Calculated properties

Formula	Space group	Case	Theory	Remark	net magnetic moment μ [μB/atom]	expt.
NiCo2HfO6	R3	-	DFT (r2SCAN)	-	0.20	-
MnAl	P4/mmm	+1.5% uniaxial strain along [110]	DFT (r2SCAN)	-	1.32	-
Pd6Co	C2/m	-	DFT (PBEsol)	-	0.60	-
CrSnO2	P63/mmc	spins up-down-up-down	r2SCAN+SOC	-	0.00	-
AgMnF3	Pm-3m	-	DFT (PBEsol)	-	0.95	-
ErAlB2O6	R-3	-	PBEsol+SOC	-	0.29	-
KMn2Cl7	Cmmm	-	TM	not the ground state	0.80	-
Ca4Mn3Zn	Pmm2	-	DFT-LDA	-	1.38	-
Ru3CoNi4	P4/mmm	-	SCAN	-	0.48	-
TiCo2Sn	P4/mmm	-	DFT (PBEsol)	-	0.36	TiCo2Sn (Fm-3m): saturation moment per atom = 0.482 μB (at 4.2 or 5 K)
CrFeIr2	Pmmm	+3% biaxial strain in the (001) plane	PBEsol+SOC	doubtful	0.49	-
FePt3Zn2	P4/mmm	-	DFT-LDA	-	0.58	-
LiYbRhSb	F-43m	-	DFT (r2SCAN)	-	0.12	-
MnCuCo4Sn2	P4/mmm	+1.5% biaxial strain in the (001) plane	PBEsol+SOC	-	0.70	-
RhCo2Ir2Al5	P4/mmm	on the lattice of RhCo2Ni2Al5	LAK	-	0.07	-
hexagonal Mn5Ge3	P63/mcm	+2.4% biaxial strain in the (0001) plane	DFT-LDA	-	1.50	unstrained Mn5Ge3 (D8_8, P63/mcm): saturation moment per atom = 1.56 μB (0 K)
Ti3V3C4	P3m1	-	hybrid DFT (HSE06)	-	0.14	-
BaEu2Cu6Al3	C2/m	-	PBEsol+SOC	-	1.16	-
Sr2OsBiO6	R-3	-	HSE12s	-	0.30	-
YFe4Cu3O12	Im-3	spins parallel	HSE03	-	0.20	-
Hf2VSe3Te3	P3m1	-	rev-vdW-DF2	-	0.13	-
Ta4IrRhCo2	Amm2	on the lattice of Zr4IrRhCo2	hybrid DFT (HSE06)	-	0.49	-
triiron carbide	P6322	-2.25% biaxial strain in the (0001) plane	DFT (PBEsol)	-	1.30	unstrained Fe3C (cementite, Pnma): saturation moment per atom = 1.2 μB (291 K, average per Fe atom at 18 C)
vanadium(IV) oxyfluoride	Imm2	spins 90° spiral	DFT-LDA	-	0.00	-
Fe4CoAl2	R-3m	at 2 GPa	DFT-LDA	-	0.97	-
L10 FePt	P4/mmm	at 4 GPa	OFR2	-	1.63	FePt (P4/mmm) at ambient pressure: net moment = 1.7 μB/atom
Fe2Ga2S5	P-3m1	-	rVV10	not the ground state	0.80	-
TbPdC2	Amm2	-	DFT (PBEsol)	-	1.45	-
MgZr4Co5	P4/mmm	-	DFT-LDA	doubtful	0.00	-
SrVO3	P21/m	-	DFT (PBEsol)	-	0.20	-
Hf5Co4Ge	P4/mmm	-	hybrid DFT (HSE06)	doubtful	0.47	-
Na2ScCrSe4	P2/m	spins up-up-down	DFT (PBEsol)	-	0.12	-